Computed values

Fe2Ni3 [C2/m, No. 12]
functional: r²SCAN
magnetic moment: 1.6 μB per atom
observed: Fe0.4Ni0.6 (alloy, Fm-3m): saturation moment per atom = 1.5 μB (magnetisation)

AgMg2GaSe4 [Pmn21, No. 31]
functional: r²SCAN
density: 4.38 g/cm³
energy above competing phases: 7 meV/atom
cohesive energy: 3.41 eV/atom

CaSn(BO3)2 [R-3, No. 148]
functional: r²SCAN
lattice thermal conductivity in its best direction at 300 K by the Boltzmann equation in r2SCAN: 12.92 W/(m K)

Sr4Ta2O9 [P-3c1, No. 165]
functional: r2SCANh
electronic permittivity: 3.44
lowest optical vibration at Γ: 53 cm⁻¹
highest vibration at Γ, with the longitudinal shift: 770 cm⁻¹

PrBi2O4Br [P4/mmm]
functional: HSE06
remark: 4f levels left out
calculated band gap: 2.0 eV

Zr10RhSb5 [I422]
functional: r²SCAN
magnetic moment: 0.0 μB per atom

LaAu4Sn12 [Im-3, No. 204]
functional: Eliashberg theory (on r2SCAN's linear response, with PBEsol's spin-orbit correction)
Sommerfeld coefficient γ in r2SCAN, with any correction for spin-orbit coupling: 16.63 mJ/(mol K²)
superconducting temperature by anisotropic Eliashberg theory in r2SCAN, with any correction for spin-orbit coupling: 0.2 K
electron-phonon coupling λ: 0.42
superconducting temperature by isotropic Eliashberg theory: 0.2 K
London penetration depth without defects in r2SCAN, with any correction for spin-orbit coupling: 91 nm
coherence length without defects in r2SCAN, with any correction for spin-orbit coupling: 2639 nm

Sn3Te4 [R-3m, No. 166]
functional: r2SCAN, intrinsic part, bands filled at 300 K
spin Hall conductivity in r2SCAN with the spin along its own flow: 77 ħ/e S/cm
spin Hall conductivity in r2SCAN: 65 ħ/e S/cm